[r²SCAN] FeSbSe (space group P2₁/c), +2.4% (001) biaxial strain, out-of-plane dimension fixed: energy relative to the unstrained cell = 18.38 meV/atom, mean in-plane stress, positive in tension = 6.499 GPa
[GGA-PBEsol] CaRh₃Ge₂ (space group P6/mmm), under uniaxial strain of -2% in the [0001] direction: energy relative to the unstrained cell = 5.186 meV/atom, uniaxial stress, positive in tension = -4.888 GPa
[TASK] Mg₈SeTe₇ (space group Fmm2), (100) in-plane biaxial strain of -0.75%: calculated smallest direct gap = 4.231 eV
[r²SCAN] Ge₅Si₅C₄ (space group R3m), P = 6 GPa: volume = 14.4 Å³ per atom
[PET-OMat-S (machine-learned potential)] Sr₂ErPt₄Si₃ (space group P4̄m2): shear modulus (Hill average) = 26.22 GPa, Young's modulus (Hill average) = 72.36 GPa, elastic constant C11 = 129.1 GPa, elastic constant C12 = 67.64 GPa, elastic constant C13 = 97.15 GPa, elastic constant C33 = 142.7 GPa
[r²SCAN] Ni5In2 (space group Cccm): density = 9.353 g/cm³, mean distance to the nearest neighbour = 2.472 Å, lattice constant a = 6.287 Å, lattice constant b = 11.18 Å, lattice constant c = 5.288 Å, mean distance from the Ni site to its first shell of neighbours = 2.579 Å
[GGA-PBEsol] Nb2Co3Zn2 (space group R-3m), spins ferromagnetic: energy of formation = -0.14 eV per atom
[GGA-PBEsol] Y2CuO4 (space group I4/mmm), on the lattice of Ce2CuO4: bulk modulus = 117 GPa
[r²SCAN] Al₂O (space group I4₁/amd): calculated band gap = 0.00 eV
[DFT-LDA] Nb₂V₂B₃ (space group C2/m): density of states within about 0.2 eV of the Fermi level = 0.481 states/eV per atom
[r2SCAN+rVV10] Ge4SiC3 (space group Pmm2), at 4 GPa: longest distance from Si to its first shell of neighbours = 1.927 Å, change in volume = -10.08 %
[optB86b-vdW] Rh5NiAl6 (space group Cmmm): density of states within about 0.4 eV of the Fermi level = 0.404 states/eV per atom
[HSE06+D3(BJ)] C16H8F2N2O2 (space group P21/c) (remark: doubtful: it includes the strain energy of another functional's geometry): energy of formation = -0.24 eV per atom
[r²SCAN] perovskite FeTiO3 (space group Pnma) (remark: not the ground state): net moment = 0.80 μB per atom
[SCAN] Si₂CO₆ (space group C222) (remark: doubtful): hole mass (harmonic mean over directions) = 2.463 m_e
[r2SCAN+D3(BJ)] CHN₅O₃ (space group Cc), under uniaxial strain of -1.6% in the [001] direction: volume = 10.9 Å³ per atom [lab value: unstrained CHN5O3 (Cc): volume 11.22 Å³/atom (173 K, diffraction)]
[vdW-DF2] BaPbIrGe₂ (space group I4mm): density of states within about 0.2 eV of the Fermi level = 0.471 states/eV per atom
[HSE06+BSE] Al₄SiO₈ (space group C2/m), -3.6% (001) biaxial strain, out-of-plane dimension fixed: binding energy of the lowest direct exciton = 0.706 eV, refractive index at 589 nm with excitons = 1.727 [lab value: unstrained Al4SiO8 (2:1 mullite, Pbam): refractive index 1.66 (approximate average index)]
[r²SCAN] HfTi2PdNi3P4 (space group Pm), +2% biaxial strain in the (001) plane, other dimensions held: mean distance to the nearest neighbour = 2.366 Å, shortest distance from Pd to its first shell of neighbours = 2.424 Å, longest distance from Pd to its first shell of neighbours = 3.058 Å
[r²SCAN] Ti₂InTe₄ (space group P2/m), at the lattice parameters of Zr₂InTe₄: elastic Debye temperature = 162.9 K
[GGA-PBEsol] BaCaZr₂O₆ (space group Amm2): energy of formation = -3.35 eV per atom
[DFT-LDA] WMoNi₂ (space group P4/mmm): volume = 12.5 Å³ per atom
[GGA-PBEsol] Ce₃Pt₄Ge₂Si₂ (space group Immm), P = 4.5 GPa: lattice constant a = 3.913 Å, lattice constant b = 4.154 Å, lattice constant c = 24.95 Å, density = 11.48 g/cm³, mean distance to the nearest neighbour = 2.573 Å, shortest distance from Ge to its first shell of neighbours = 2.425 Å
[vdW-DF-cx] Sr₄SeTe₃ (space group Cmmm): volume = 34.8 Å³ per atom
[GGA-PBEsol] ZrTiV₃Ni (space group R3m): energy of formation = -0.14 eV per atom
[r²SCAN] IrPd5Si3 (space group I-4m2): energy of formation = -0.66 eV per atom
[mTASK] Ar (space group Fm3̄m), P = 4 GPa (remark: doubtful): hole mass (harmonic mean over directions) = 2.071 m_e
[HSE] Cd₂FeHgTe₄ (space group Pmm2): calculated band gap = 1.47 eV
[M05-2X] MgZnS₂ (space group Pmc2₁): calculated band gap = 6.06 eV
[HSE] Cd₇STe₆ (space group I4̄m2), at the lattice parameters of Hg₇STe₆: calculated band gap = 1.43 eV
[PET-MAD-S 1.6 (machine-learned potential)] Sc₅Sb₄S (space group Immm), under uniaxial strain of -2.4% in the [010] direction: energy relative to the unstrained cell = 7.164 meV/atom, uniaxial stress, positive in tension = -4.131 GPa
[DFT-LDA] β-Si₃N₄ (space group P6₃/m), -2.4% [0001] uniaxial strain, lateral dimensions fixed: hole mass (harmonic mean over directions) = 1.020 m_e